CuPN2 (space group I-42d), -2.4% uniaxial strain along [001], other dimensions held by HSE06 hybrid DFT → strong-absorption edge at α = 10 × 10⁴ cm⁻¹ 4.889 eV, R(589 nm) 14.68 %, 589 nm refractive index 2.242, 589 nm extinction coefficient 0.000, 193 nm refractive index 2.554, 193 nm extinction coefficient 0.726
InNbP2O8 (space group C2/m) by Hartree-Fock → strong-absorption edge at α = 10 × 10⁴ cm⁻¹ 9.827 eV, R(589 nm) 4.743 %, 589 nm refractive index 1.557, 589 nm extinction coefficient 0.000, 193 nm refractive index 1.644, 193 nm extinction coefficient 0.000
Ba3GeS4 (space group P4/mmm) by rSCAN → strong-absorption edge at α = 10 × 10⁴ cm⁻¹ 1.846 eV, R(589 nm) 31.47 %, 589 nm refractive index 3.413, 589 nm extinction coefficient 0.668, 193 nm refractive index 2.063, 193 nm extinction coefficient 1.152
CsMg3ZnPAs2 (space group Pmm2), ε_biax = -1% in the (010) plane by r2SCAN meta-GGA → strong-absorption edge at α = 10 × 10⁴ cm⁻¹ 2.723 eV, R(589 nm) 27.25 %, 589 nm refractive index 3.178, 589 nm extinction coefficient 0.136, 193 nm refractive index 1.197, 193 nm extinction coefficient 2.116
cubic trisilver phosphate, +1.6% strain along [001], no Poisson relaxation by HSE06 hybrid DFT → strong-absorption edge at α = 10 × 10⁴ cm⁻¹ 5.137 eV, R(589 nm) 8.588 %, 589 nm refractive index 1.829, 589 nm extinction coefficient 0.008, 193 nm refractive index 2.149, 193 nm extinction coefficient 0.465 [observed: unstrained Ag3PO4 (P-43n): refractive index 1.975 (powder, at 589 nm, grain immersion in index oils)]
RbICl6 (space group R-3m) by LAK → strong-absorption edge at α = 10 × 10⁴ cm⁻¹ 2.291 eV, R(589 nm) 26.32 %, 589 nm refractive index 3.105, 589 nm extinction coefficient 0.076, 193 nm refractive index 0.590, 193 nm extinction coefficient 0.008
ScTiNO2 (space group Imma) by r2SCAN meta-GGA → strong-absorption edge at α = 10 × 10⁴ cm⁻¹ 2.081 eV, R(589 nm) 31.04 %, 589 nm refractive index 3.439, 589 nm extinction coefficient 0.492, 193 nm refractive index 2.116, 193 nm extinction coefficient 1.645
ScB3N4 (space group Amm2), chemically ordered, Ima2 by B3PW91 → strong-absorption edge at α = 10 × 10⁴ cm⁻¹ 2.245 eV, R(589 nm) 23.45 %, 589 nm refractive index 2.874, 589 nm extinction coefficient 0.093, 193 nm refractive index 2.551
Ca2Ga2O5 (space group Ima2), +2.4% axial strain in the [010] direction by HSE06 hybrid DFT → strong-absorption edge at α = 10 × 10⁴ cm⁻¹ 5.478 eV, R(589 nm) 8.907 %, 589 nm refractive index 1.851, 589 nm extinction coefficient 0.000, 193 nm refractive index 2.161, 193 nm extinction coefficient 0.260
Sr2HfTiO6 (space group P4/mmm) by evGW@r²SCAN → strong-absorption edge at α = 10 × 10⁴ cm⁻¹ 5.915 eV, R(589 nm) 10.88 %, 589 nm refractive index 1.985, 589 nm extinction coefficient 0.000, 193 nm refractive index 2.664, 193 nm extinction coefficient 0.399
BaHfSb2O8 (space group P-3m1) by SCAN → strong-absorption edge at α = 10 × 10⁴ cm⁻¹ 4.091 eV, R(589 nm) 9.807 %, 589 nm refractive index 1.912, 589 nm extinction coefficient 0.000, 193 nm refractive index 2.052, 193 nm extinction coefficient 0.334
CdHfF6 (space group P4/mmm), P4/mmm order with 67% unlike pairs by HSE06 hybrid DFT → strong-absorption edge at α = 10 × 10⁴ cm⁻¹ 8.376 eV, R(589 nm) 2.488 %, 589 nm refractive index 1.375, 589 nm extinction coefficient 0.000, 193 nm refractive index 1.474, 193 nm extinction coefficient 0.000
layered hexagonal MgMoN2 by DFT (PBEsol) → strong-absorption edge at α = 10 × 10⁴ cm⁻¹ 2.135 eV, R(589 nm) 39.78 %, 589 nm refractive index 4.375, 589 nm extinction coefficient 0.409, 193 nm refractive index 2.486, 193 nm extinction coefficient 2.063
antiperovskite Sr3GeO (space group Pnma), P = 6 GPa by DFT (PBEsol) (remark: doubtful) → strong-absorption edge at α = 10 × 10⁴ cm⁻¹ 0.588 eV, 589 nm extinction coefficient 1.922
Cd5Hg3S8 (space group P3m1), P3m1-ordered, unlike-pair fraction 12% by r2SCAN meta-GGA → strong-absorption edge at α = 10 × 10⁴ cm⁻¹ 2.469 eV, R(589 nm) 20.86 %, 589 nm refractive index 2.635, 589 nm extinction coefficient 0.322, 193 nm refractive index 2.486, 193 nm extinction coefficient 1.081
cadmium metastannate (CdSnO3) (space group R-3c), ε_biax = +1% in the (0001) plane by HSE06 hybrid DFT → strong-absorption edge at α = 10 × 10⁴ cm⁻¹ 3.782 eV, R(589 nm) 12.16 %, 589 nm refractive index 2.071, 589 nm extinction coefficient 0.000, 193 nm refractive index 2.216, 193 nm extinction coefficient 0.464